ordered Si0.5Sn0.5 (#186), biaxially strained by -2% in the (0001) plane by MS-PBEl → energy relative to the unstrained cell 11.21 meV/atom, mean in-plane stress, positive in tension -3.160 GPa
ordered Hf0.5Zr0.5PtGa2 (#38) by PBEsol → volume 16.4 Å³ per atom
intermetallic Sr2Ag (#139) by r²SCAN → theoretical band gap 0.00 eV
AlCaSbO (#186) by PBEsol (remark: doubtful) → mean electronic relative permittivity 8.139, mean lattice thermal conductivity at 300 K 3.033 W/(m K), lattice thermal conductivity across the c axis at 300 K 3.088 W/(m K), lattice thermal conductivity along the c axis at 300 K 2.921 W/(m K), mean lattice thermal conductivity at 300 K with a single isotope of each element 3.041 W/(m K), long-wavelength refractive index (mean over directions) 2.853
MgYCu2 (P4/mmm) by PET-OMat-S (machine-learned potential) → volume 18.5 Å³ per atom
intermetallic Au4CuIn (#12), cell parameters taken from Au4AgIn by HSE06 → theoretical band gap 0.00 eV
Sr6Si2N (#225) by r²SCAN → volume 30.5 Å³ per atom
lanthanum hafnium nickel germanide (LaHfNi2Ge2) (#164) by HSEsol+SOC → volume 17.7 Å³ per atom
CsAg2RhF6 (R-3), +1.6% uniaxial strain along [11-20] by AK13 → theoretical band gap 2.48 eV
HfCaGeO5 (#15), biaxially strained by +2% in the (001) plane by HSE06 → theoretical smallest direct gap 5.503 eV
tin sulfide (SnS2) (#227), [001]–[110] shear strain: +3.6% by HISS → theoretical band gap 2.28 eV [expt.: unstrained SnS2 (2H polytype, hexagonal layered, P-3m1): band gap 2.25 eV (single crystal, 300 K, FTIR optical absorption)]
InSb3STe5 (#6) by r²SCAN+D3(BJ) → density 6.141 g/cm³, mean distance to the nearest neighbour 2.877 Å, lattice constant a 7.323 Å, lattice constant b 4.190 Å, lattice constant c 10.42 Å, β of the conventional cell 103.3 °